Calculated properties

At the WC level, KSbS2 (R-3m) shows a theoretical energy band gap of 0.87 eV. Experiment gives KSbS2 (C2/c) a band gap of 1.67 eV (polycrystal, 300 K, database entry flagged as not calculated).
At the PBE0@PBE level, cubic perovskite caesium calcium fluoride (Pm-3m) shows a theoretical smallest direct gap of 10.22 eV.
At the PBEsol level, ordered Ga0.75Al0.25Sb0.5As0.5 (P3m1) shows a formation energy from the elements of -0.17 eV atom⁻¹.
According to PBE, FeSi-type ruthenium monosilicide (remark: without LO-TO splitting) has a highest Γ-point phonon frequency of 436 cm^-1.
At the SevenNet-0 (machine-learned potential) level, SnSiGe (Cm) shows an average volume per atom of 26.2 Å3/atom.
According to r²SCAN, zirconium(IV) silicate (ZrSiO4) (P-6m2) (in the unit cell of GeSiO4) has a hole effective mass (harmonic mean over directions) of 1.900 m_0.
According to PBE, Si6CSn5 (Cm) (uniaxially strained by -1.2% along [100]) has a DOS within ~0.4 eV of E_F of 0.384 states/eV per atom, an E_strained − E_unstrained of 0.530 meV per atom and a tension-positive uniaxial stress of -0.512 GPa.
At the PBEsol level, ordered Na0.5Li0.5FeF3 (Amm2) (uniaxially strained by +2% along [001]) shows a lattice parameter a of 7.385 Å, a b-axis lattice constant of 2.804 Å, a lattice constant c of 10.38 Å, a ρ of 3.949 g cm⁻³, an avg. NN distance r_NN of 2.074 Å and a minimum distance from Fe to its nearest neighbors of 2.043 Å.